DFT results

Within HSE06, the (001) surface of RuN2 (Pnnm) (6.7 Å film) is found to have a theoretical E_g of 0.00 eV.
Within HISS, a (100) film of BaCdBiF (about 9 Å thick (on the ordered crystal's own axes), with P for the outermost Bi) is found to have a theoretical E_g of 1.08 eV.
Within HSE06, Ag2SnS2Se (Cmc2_1) is found to have a theoretical E_g of 1.09 eV.
Within HISS, Ba2BiNbO6 (C2/m) is found to have a theoretical E_g of 3.61 eV. As measured, Ba2BiNbO6 (double perovskite, R-3) has a band gap of 2.8 eV (film, 300 K, UV-vis-NIR absorption).
Within HISS+SOC, LaIrAl2(11-20) (R3m) (8.7 Å thin film) is found to have a theoretical E_g of 0.00 eV.
Within HSE12, Ba2CaAg2S4 (C2/m) is found to have a theoretical E_g of 2.81 eV.
Nb4AlSiC2 (P-6m2) was studied in HSE06, where its theoretical E_g equals 0.00 eV.
Within HISS+SOC, ZrMo2SiC4(11-20) (P3m1) (8.5 Å thin film) is found to have a theoretical E_g of 0.00 eV.
Within HSE06, Sc4FeCoSi2Ge2 (Cm) is found to have a theoretical E_g of 0.00 eV.
V6Ga2C(101) (I4/mmm) (8.8 Å thin film) was studied in PBEsol, where its theoretical E_g equals 0.00 eV.
Nb3N (Pnma) was studied in vdW-DF-cx, where its theoretical E_g equals 0.00 eV.
The (10-10) surface of YScSe2 (P-3m1) (9.9 Å film) was studied in HISS, where its theoretical E_g equals 0.00 eV.